In experiments on Al0.5Ga0.5N (alloy, P63mc), the electronic permittivity is 4.4 (film, in the basal plane, infrared ellipsometry). DFT (PBEsol) gives GaAlN2 (R3m) (+0.75% uniaxial strain along [11-20]) a lowest ω_opt(Γ) (< 0 if imaginary) of 175.0 1/cm and an average high-frequency dielectric constant of 5.197.

DFT (r2SCAN) predicts that tellurium-I (remark: doubtful: it relaxed to a cell whose proportions differ from the given one's by over 8%) has a lowest ω_opt(Γ) (< 0 if imaginary) of 82.40 1/cm.

DFT-LDA predicts that Pb2ZrTiO6 (Pmm2) (remark: doubtful) has a harmonic mean of the directional hole effective masses of 0.488 m_e.

SevenNet-0 (machine-learned potential) gives TaNbO4 (P21/c) a lowest ω_opt(Γ) (< 0 if imaginary) of -96.31 1/cm.

PBE+D3 predicts that GaAlO3 (R-3c) (on the lattice of InAlO3) has a harmonic mean of the directional hole effective masses of 0.619 m_e.

Experimentally, Ag (Fm-3m) has a bulk modulus of 103.8 GPa (300 K, adiabatic). DFT (PBE) gives elemental silver a B0 of 92 GPa.

DFT (PBE) predicts that LiScS2 (R-3m) (-3% biaxial strain in the (0001) plane, other dimensions held) has a calculated lowest direct bandgap of 2.391 eV.

DFT (PBEsol) gives B2 AuMn (Pm-3m, no. 221) (remark: not the ground state) a magnetic moment of 2.02 μB per atom.

vdW-DF-cx gives a two-dimensional (2D) nanosheet of MoPdSe6Ti (-2.4% in-plane biaxial strain) a calculated Eg of 0.00 eV.

SevenNet-l3i5 (machine-learned potential) gives monoclinic HfSe4Zr (P21/m, no. 11) a B0 of 65 GPa.

PBE+SOC predicts that tetragonal tungsten digermanide (I4/mmm, no. 139) (+1.5% strain along [001], no Poisson relaxation) has a density of states within about 0.2 eV of the Fermi energy of 0.303 states/eV per atom and a ⟨vF⟩ of 4.599 10⁵ m/s.

DFT (PBEsol) gives orthorhombic Cl4CoLi2 (Cmmm, no. 65) (+1.6% uniaxial strain parallel to [100]) (remark: doubtful: the gap is so narrow that the bands may be crossed or inverted) a calculated Eg of 0.05 eV.

revPBE gives trigonal O8Si3Sn (P3m1, no. 156) (remark: doubtful: it includes the strain energy of another functional's geometry) a ΔEf of -2.20 eV/atom.

DFT (PBEsol) predicts that rhombohedral GaInSeTe (R3m, no. 160) has a calculated lowest direct bandgap of 0.300 eV.

DFT (PBE) predicts that tetragonal Al2LaO6Sc (I-42m, no. 121) (remark: doubtful: it includes the strain energy of another functional's geometry) has a ΔEf of -3.13 eV/atom.

DFT (PBEsol) gives a two-dimensional (2D) nanosheet of AlBSb2 an electron affinity of 4.15 eV.

DFT (PBEsol) gives Ba3B2As4 (P212121) (at 2 GPa) a maximum distance from B to its first-shell neighbors of 1.873 Å and a relative volume variation of -6.216 %.

DFT (PBE) predicts that cubic InNbO6Sr2 (Fm-3m, no. 225) (at p = 4.5 GPa) has a cell length a of 8.171 Å, a density of 5.832 g/cm^3, a mean nearest-neighbour (NN) spacing of 2.168 Å, a distance from oxygen to the closest atom in its first coordination shell of 1.969 Å, a maximum distance from O to its first-shell neighbors of 2.117 Å and a relative volume variation of -2.857 %.

DFT (PBE) predicts that orthorhombic Cu5FeGa3Sn (Cmcm, no. 63) has a magnetic moment of 0.29 μB per atom.

Experimentally, NbN (Fm-3m) at ambient pressure has a volume of 10.50 Å³/atom (diffraction). DFT (PBE) predicts that NbN (Fm-3m) (at 3 GPa) has a mean atomic volume of 10.9 Å3/atom.

DFT (r2SCAN) gives hexagonal Co6NiPt (P-6m2, no. 187) a density of states within about 0.2 eV of the Fermi energy of 0.535 states/eV per atom, a degree of spin polarisation around EF of -52.55 % and a largest atomic spin magnetic moment of 1.906 μB.

WC gives monoclinic AlGaInN3 (Cm, no. 8) a calculated lowest direct bandgap of 1.252 eV.

rigid-ion Morse (force field) predicts that MgZnO2 (P3m1) (-2.4% uniaxial strain along [11-20], other dimensions held) has an E(ε) − E(0) of 4.190 meV atom⁻¹ and a σ_uniaxial (tensile > 0) of -4.801 GPa.

DFT-LDA gives trigonal As2MoV (P3m1, no. 156) a density of states within about 0.2 eV of the Fermi energy of 0.614 states/eV per atom.

In the lab, AgZr2 (I4/mmm) shows a volume of 21.08 Å³/atom (diffraction). MEAM (force field) gives tetragonal AgZr2 (I4/mmm, no. 139) a mean atomic volume of 21.2 Å3/atom.

DFT (PBEsol) predicts that tetragonal Cu2Pt (I4/mmm, no. 139) has a ρλ figure of merit for basal-plane transport of 7.290 10⁻¹⁶ Ω m² and a c-axis resistivity–mean free path product of 10.22 10⁻¹⁶ Ω m².

HSE06+D4 predicts that monoclinic Cu3PS2Se2 (C2, no. 5) (applied [100]–[010] shear of +4.5%) has a calculated lowest direct bandgap of 1.478 eV.

PBE+D3(BJ) predicts that trigonal Mo2S7SeTa2 (P3m1, no. 156) (biaxially strained by +1.5% in the (0001) plane, cell otherwise fixed) has an E(ε) − E(0) of 6.265 meV atom⁻¹ and a half-trace of the in-plane stress tensor (compression negative) of 3.775 GPa.

MACE-MPA-0 (machine-learned potential) gives cubic AuNi2Pb (Fm-3m, no. 225) a mean atomic volume of 15.8 Å3/atom.

DFT (PBEsol) predicts that SnGe2O6 (C2) (+2% biaxial strain in the (010) plane) has an E(ε) − E(0) of 2.148 meV atom⁻¹ and a half-trace of the in-plane stress tensor (compression negative) of 1.330 GPa.

PET-OMat-S (machine-learned potential) predicts that trigonal Ge3NbTa2 (P-3m1, no. 164) has a Voigt–Reuss–Hill shear modulus of 41.50 GPa, a Hill-averaged Young's modulus of 113.4 GPa, a c11 of 199.5 GPa, a c12 of 92.28 GPa, a c13 of 132.2 GPa and a c33 of 159.6 GPa.

LAK predicts that orthorhombic Mo2P4TaV (Pmm2, no. 25) has a density of states within about 0.2 eV of the Fermi energy of 0.419 states/eV per atom.